Simulation summary

Compound & Space group & Case & Functional & Remark & Result & experimental value \\
\hline
Pb$_{2}$SO & - & 2D form & RPBE & - & CBM depth below vacuum 2.33 eV & - \\
Ti2Ru2IrRhAl2 & I4mm & - & PBEsol & - & near-Fermi-level density of states (DOS, window half-width ≈ 0.4 eV) 0.305 states/eV per atom; G$_{VRH}$ 113.3 GPa; Young's modulus E in the Hill approximation 292.2 GPa; maximum zone-centre vibrational frequency of the computational cell 403.7 1/cm; ΔE$_{mix}$ vs. P4mm TiRuRhAl and P4mm TiRuIrAl -4.231 meV atom⁻¹; Poisson's ratio from the Hill-averaged bulk and shear moduli 0.289 & - \\
VRh2Sn & I4/mmm & (100) surface, 6.0 Å film & PBEsol & - & surface formation energy 2.12 J/m2 & - \\
Ga$_{3}$AlO$_{6}$ & R3 & - & GW (G0W0 from PBEsol) & - & calculated band gap E$_{g}$ 4.93 eV & Al0.5Ga1.5O3 (alloy, monoclinic beta, C2/m): band gap = 5.15 eV (film, XPS energy loss onset) \\
BiSb$_{3}$Te$_{6}$ & Cm & 2D form, 2-layer & r2SCAN+D4 & - & CBM depth below vacuum 4.22 eV & - \\
RbScO2 & R-3m & (11-20) surface, 4.8 Å film & PBE & - & CBM depth below vacuum 1.30 eV & - \\
MgZnO$_{2}$ & P3m1 & (11$\bar{2}$0) surface plane, thickness t = 8.2 Å & HSE06@PBE & - & IP 7.23 eV & - \\
zinc-blende CdTe & F-43m & neutral Te vacancy, 32-atom cell, Cd-rich & PET-OMat-S (machine-learned potential) & - & E$_{f}$ 1.49 eV & - \\
TiPtSi$_{2}$ & Pmn2$_{1}$ & (100) surface plane, thickness t = 4.0 Å & r²SCAN & - & near-Fermi-level density of states (DOS, window half-width ≈ 0.2 eV) 0.507 states/eV per atom & - \\
Sn$_{3}$PtSe$_{8}$ & P2/m & neutral platinum self-interstitial (Pt$_{i}$), periodic cell with 24 atoms & r2SCAN+D3(BJ) & - & displacement d$_{max}$ of the most displaced host atom 0.557 Å & - \\
indium(III) oxide (In$_{2}$O$_{3}$) & C2/m & (001) surface plane, thickness t = 6.6 Å & PBEsol & - & surface formation energy 0.82 J/m2 & - \\
cadmium(II) chloride (CdCl$_{2}$) & R$\bar{3}$m & 2D form, 2-layer & PBE & - & calculated band gap E$_{g}$ 3.73 eV & bulk CdCl2 (R-3m): band gap = 6.4 eV (single crystal, near-normal-incidence reflectance) \\
Zr$_{2}$Hf$_{4}$C$_{5}$N & C2 & - & PBE & - & formation energy from the elements -1.12 eV per atom & - \\
Hg$_{2}$SSe & P3m1 & (11$\bar{2}$0) surface plane, thickness t = 8.5 Å & LDA & - & calculated smallest direct gap 0.793 eV & - \\
thortveitite-type scandium disilicate & - & (110) surface plane, thickness t = 15.1 Å & LDA & - & calculated band gap E$_{g}$ 4.11 eV & - \\
In3GaN4 & P-43m & - & PBEsol & - & density 6.785 g/cm3; average nearest-neighbor distance 2.042 Å; length of lattice vector a 4.864 Å; mean In–neighbor distance (4 nearest neighbors) 2.154 Å; mean Ga–neighbor distance (4 nearest neighbors) 1.975 Å & - \\
copper (Cu) & Fm$\bar{3}$m & (111) surface plane, thickness t = 8.2 Å & PBEsol & - & surface formation energy 1.65 J/m2 & Cu (fcc, Fm-3m): mean surface energy = 1.7 J/m² \\
β-digallium triselenide & Cc & (010) surface plane, thickness t = 5.8 Å & HSE06@PBE & - & calculated band gap E$_{g}$ 2.25 eV & bulk Ga2Se3 (β, Cc): band gap = 1.98 eV (300 K, indirect, optical absorption) \\
fluorite-type ScH2 & Fm-3m & (110) surface, 5.0 Å film & r²SCAN & - & vacuum work function 2.14 eV & - \\
MoPt$_{2}$ & - & slab cut parallel to the (001) plane, thickness ≈ 12 Å & optB88-vdW & - & vacuum work function 5.71 eV & - \\
GeSb$_{2}$Se$_{4}$ & R3m & 2D form, 2-layer & r2SCAN+rVV10 & doubtful & vacuum work function 4.59 eV & - \\
CdZnCl$_{4}$ & C2/m & 2D form, 1-layer & PET-OMat-S (machine-learned potential) & doubtful: it includes the strain energy of another functional's geometry & formation energy from the elements -1.26 eV per atom & - \\
Ge$_{3}$C & P6$_{3}$mc & (11$\bar{2}$0) surface plane, thickness t = 3.7 Å & PBE & - & calculated smallest direct gap 0.414 eV & - \\
PtPdGe$_{2}$ & Pmn2$_{1}$ & (100) surface plane, thickness t = 3.7 Å & PBE & - & average nearest-neighbor distance 2.549 Å; slab thickness between the outermost nuclei 2.798 Å; min. internuclear distance 2.549 Å & - \\
B2 MgAu & Pm-3m & (110) surface, 4.6 Å film & PBEsol & - & average nearest-neighbor distance 2.779 Å; slab thickness between the outermost nuclei 2.496 Å; min. internuclear distance 2.779 Å & - \\
yttrium oxychloride (YOCl) & P4/nmm & substitutional sulfur on the chlorine site (S$_{Cl}$), -1.5% (001) epitaxial strain, dopant fraction 1/8 & revTPSS & doubtful: it includes the strain energy of another functional's geometry & substitution energy E$_{sub}$ 2.69 eV & - \\
Se7S & I4/mmm & - & PBE & - & formation energy from the elements 0.23 eV per atom & - \\
NbIr3 & - & (111) film, about 9 Å thick, with Ni for the outermost Ir & PBE & - & vacuum work function 4.65 eV & - \\
NbAl$_{5}$ & P6$_{3}$22 & - & r²SCAN & doubtful & near-Fermi-level density of states (DOS, window half-width ≈ 0.4 eV) 0.471 states/eV per atom & - \\
FeMnSSe & R3m & (11$\bar{2}$0) surface plane, thickness t = 3.5 Å & HSE06 & - & total magnetic moment per atom 1.25 μB per atom & - \\
diamond cubic tin & - & (110) surface plane, slab thickness 11.6 Å, H-passivated & PW91 & - & IP 4.52 eV & - \\
W$_{2}$Mo$_{5}$ & - & slab cut parallel to the (001) plane, around 10 Å thick, {411} surface in the parent cubic setting & optB88-vdW & - & calculated band gap E$_{g}$ 0.00 eV & - \\